TiO2(B) [C2/m], +1.5% biaxial strain in the (100) plane, other dimensions held
functional: DFT (PBEsol)
calculated E_gap: 2.7 eV
measured: TiO2 (TiO2 (B), C2/m): band gap = 3.0 eV (n-type)

ordered Ge0.5Si0.5O2 [F-43m, #216]
functional: DFT-LDA
calculated E_gap: 4.8 eV

zirconium orthosilicate [P21212, #18]
functional: HSE06@PBE
calculated Eg^dir: 5.239 eV

SrPbTi2O6 [P4/mmm, #123], -2.4% biaxial strain in the (001) plane
functional: DFT (r2SCAN)
atomic volume: 12 Å³ per atom

1T-TiSe2 [P-3m1], at 1 GPa
functional: PBE+D3(BJ)
remark: without LO-TO splitting
highest-frequency Γ mode without LO–TO splitting: 319 cm-1

Mn2OTe [P3m1, #156]
functional: RPBE
net spin moment: 2.2 Bohr magnetons per atom

Ti3V2CN4 [R3m, #160], at 9 GPa
functional: DFT (PBEsol)
atomic volume: 9 Å³ per atom

titanium ditelluride, atomically thin sheet
functional: CHGNet 0.3.0 (machine-learned potential)
mean in-plane stiffness (2D Young's modulus): 15.08 N/m

Na5FeO4 [Pmmn, #59]
functional: PBE+U
maximum local spin moment: 4.180 μ_B

ordered In0.75Ga0.25Te0.5Se0.5 [P3m1, #156], -2% uniaxial strain along [1-100]
functional: r2SCAN+D3(BJ)
mh* (harmonic average over directions): 0.239 m₀
strain energy: 2.439 meV/atom
longitudinal stress in uniaxial tension (+) or compression (−): -1.224 GPa

SrNi2As2 [I4/mmm, #139], +2.4% biaxial strain in the (001) plane
functional: RPBE
atomic volume: 19 Å³ per atom

ordered Sn0.6Ge0.3Si0.1 [R3m, #160]
functional: GFN1-xTB (tight binding)
elastic stiffness constant C44: 11.98 GPa

ordered Sr0.5Ca0.5O [R-3m, #166], +1.2% uniaxial strain along [0001]
functional: DFT-LDA
remark: doubtful: the differences between the cells may be largely numerical noise or rounding
mh* (harmonic average over directions): 0.813 m₀

Fe3CoMn3 [Cm, #8], +1% biaxial strain in the (100) plane
functional: MEAM (force field)
atomic volume: 12 Å³ per atom

γ-triphosphorus pentanitride, -1.2% biaxial strain in the (001) plane
functional: PBEsol+D3(BJ)
calculated E_gap: 2.4 eV
measured: P3N5 (amorphous): optical gap = 5.1 eV (film, approximate value)

S [P3121]
functional: SevenNet-l3i5 (machine-learned potential)
elastic stiffness constant C11: 4.11 GPa
elastic stiffness constant C12: 1.60 GPa
elastic stiffness constant C13: 0.58 GPa
elastic stiffness constant C33: 50.09 GPa
elastic stiffness constant C44: -0.10 GPa

ordered Ge0.25Si0.75 [R3m, #160], at 3 GPa
functional: GFN1-xTB (tight binding)
atomic volume: 22 Å³ per atom

HfTiN [Cmmm, #65], -1% uniaxial strain along [010]
functional: DFT (PBEsol)
longest N bond length in the first coordination shell: 2.198 angstrom
average Poisson strain: 0.235 %

Ta2Co3Si [P63/mmc, #194]
functional: DFT (PBE)
formation enthalpy: -0.5 eV atom⁻¹

perovskite KZnF3 [Pm-3m]
functional: DFT (PBE)
atomic volume: 14 Å³ per atom
measured: volume = 13.29 Å³/atom (diffraction)

CuPt-ordered In0.5Ga0.5Sb, at 3 GPa
functional: DFT (PBE)
calculated E_gap: 0.0 eV
measured: In0.5Ga0.5Sb (alloy, F-43m) at ambient pressure: band gap = 0.34 eV

GeSi2O6 [C2], +1.5% shear strain between [010] and [100]
functional: PET-OMat-S (machine-learned potential)
lowest zone-centre optic mode frequency (negative when imaginary): 119.3 cm-1

ordered MgSn0.5Si0.5O3 [R3, #146], +3% uniaxial strain along [0001]
functional: rigid-ion Morse (force field)
atomic volume: 11 Å³ per atom

Pb2SnHfO6 [R3m, #160], -3% uniaxial strain along [11-20]
functional: DFT (PBE)
calculated E_gap: 2.9 eV

NaNbN2 [R-3m, #166], +3% biaxial strain in the (0001) plane, other dimensions held
functional: DFT (PBEsol)
average electron effective mass: 0.73 m₀

PbSi2N4 [P21/m, #11]
functional: GFN1-xTB (tight binding)
mh* (harmonic average over directions): 1.354 m₀
shear modulus (VRH average): 44.12 GPa
E_VRH: 116.0 GPa
νH: 0.314
longitudinal sound velocity vl (polycrystalline): 5.432 km s⁻¹

rock-salt hafnium mononitride [Fm-3m, #225]
functional: DFT (PBEsol)
near-Fermi-level density of states (DOS, window half-width ≈ 0.2 eV): 0.304 states/eV per atom
mean carrier speed at the Fermi energy: 10.92 10⁵ m/s

TaWCrN3 [P3m1, #156]
functional: DFT (r2SCAN)
near-Fermi-level density of states (DOS, window half-width ≈ 0.2 eV): 0.413 states/eV per atom
maximum local spin moment: 2.063 μ_B

B1 vanadium monocarbide
functional: DFT (PBEsol)
bulk elastic modulus: 329 GPa

ordered LiTa0.5Nb0.5O3 [C2, #5], +0.5% uniaxial strain along [010]
functional: HSE06@PBE
calculated E_gap: 5.8 eV

Al3NP2 [P3m1, #156]
functional: revPBE
formation enthalpy: -0.6 eV atom⁻¹

CoPt2Al2 [Imm2, #44], on the lattice of CoNi2Al2
functional: DFT (PBE)
near-Fermi-level density of states (DOS, window half-width ≈ 0.2 eV): 0.550 states/eV per atom